Calculated properties

## trigonal BaMgAg2V2O8 (P-3, trigonal), uniaxial [1-100] strain of +0.75%
HLE16 results
calculated minimum direct band gap: 3.463 eV

## orthorhombic Rb2PdS2 (Immm, orthorhombic), uniaxial [100] strain of -0.5%
rVV10 results
calculated minimum direct band gap: 1.589 eV

## B1 aluminum nitride, +1% equibiaxial strain in (001), other strain components zero
DFT-r2SCAN results
calculated minimum direct band gap: 6.297 eV
measured: AlN (F-43m): smallest direct gap = 5.93 eV (film, spectroscopic ellipsometry)

## AuBiOTe (P4/nmm)
DFT-HSE06 results
calculated minimum direct band gap: 0.814 eV

## rhombohedral Ga2Sc2AlN5 (R3m, rhombohedral), at 12 GPa
DD-r2SCANH results
calculated minimum direct band gap: 2.665 eV

## monoclinic ScGaIn2S6 (Pm, monoclinic), fixed ScGaBi2S6 cell
DFT-PBEsol results
calculated minimum direct band gap: 1.616 eV

## cubic strontium lutetium oxide (Fd-3m, cubic), fixed CaLu2O4 cell
DFT-HSE06 results
calculated minimum direct band gap: 5.463 eV

## tetragonal RbKCaH4 (I4mm, tetragonal)
DFT-HSE06 results
calculated minimum direct band gap: 4.522 eV